Computed values

Calculations on niobium arsenide (P6̄m2, No. 187) with MACE-MPA-0 (machine-learned potential) yield a volume of 17.6 Å³/atom. Experiment gives NbAs (I41md) a volume of 17.39 Å³/atom (diffraction).
Calculations on ordered Hf₁.₅Ti₀.₅Pd (P4mm, No. 99) with r2SCAN yield a volume of 18.5 Å³/atom.
Calculations on BiZnBaBr (R3̄m, No. 166) with optB88-vdW yield a volume of 34.4 Å³/atom.
Calculations on NaIn2GaF6 (Fm-3m) with MS1 yield a volume of 15.2 Å³/atom.
With OFR2, we obtain for HfSe (P6₃/mmc, No. 194) a volume of 18.8 Å³/atom.
Calculations on ordered Mg₀.₇₅Hg₀.₂₅Se (P4̄3m, No. 215) (biaxially strained by +0.8% in the (111) plane) with PBEsol yield a volume of 27.0 Å³/atom.
Calculations on Al₂GaP₃ (I4̄m2, No. 119) with PBEsol yield a volume of 20.3 Å³/atom.
With PBEsol, we obtain for K3SbTe3 (R3m) a volume of 37.8 Å³/atom. Experimentally, K3SbTe3 (P213) has a volume of 40.09 Å³/atom (diffraction).
With r2SCAN+rVV10, we obtain for FeMnLa₂O₆ (R3̄, No. 148) a volume of 11.6 Å³/atom.
With PET-OMAD-S (machine-learned potential), we obtain for zircon-type scandium arsenate a volume of 11.7 Å³/atom.
Calculations on L12 trititanium aluminide (Pm3̄m, No. 221) with LDA yield a volume of 15.5 Å³/atom. When Ti3Al (P63/mmc) is measured, the volume is 16.72 Å³/atom (300 K, diffraction).
Calculations on Mg₄CaGe₃ (P4/mmm, No. 123) with MS1 yield a volume of 22.0 Å³/atom.
With B1WC, we obtain for MgCdPbZnSe4 (I-4) a volume of 28.1 Å³/atom.
With MACE-MPA-0 (machine-learned potential), we obtain for AgNi₂Ta (P4/mmm, No. 123) a volume of 14.6 Å³/atom.
With r2SCAN, we obtain for germanium nitride (I4̄3d, No. 220) a volume of 11.3 Å³/atom.
Calculations on Ti₃C₂P (P6₃/mmc, No. 194) with r2SCAN yield a volume of 11.7 Å³/atom.
Calculations on HgZn₃S₃Se (Pm, No. 6) with HSE06 yield a volume of 22.1 Å³/atom.
With r2SCAN, we obtain for Cu₄YSi₂ (I4/mmm, No. 139) a volume of 13.9 Å³/atom.
Calculations on ZnRbP (P6₃/mmc, No. 194) with r2SCAN yield a volume of 26.1 Å³/atom.
With r2SCAN+SOC, we obtain for SnAlLiS₄ (I4̄, No. 82) a volume of 23.4 Å³/atom.
Calculations on CuNiCoTa (Pmmm, No. 47) with HSE12 (remark: doubtful: a missing or small moment may come from starting with too little spin, or none) yield a volume of 12.3 Å³/atom.
With r2SCANh, we obtain for BiMgS₂Br (C2/m, No. 12) a volume of 24.0 Å³/atom.
Calculations on ZnLa₂Ca (P4/mmm, No. 123) (biaxially strained by -1.6% in the (100) plane) with PET-OMat-S (machine-learned potential) yield a volume of 33.1 Å³/atom.
With HSE06, we obtain for AgAuPtY (I4̄m2, No. 119) (ε_[001] = +0.5%, uniaxial) a volume of 18.8 Å³/atom.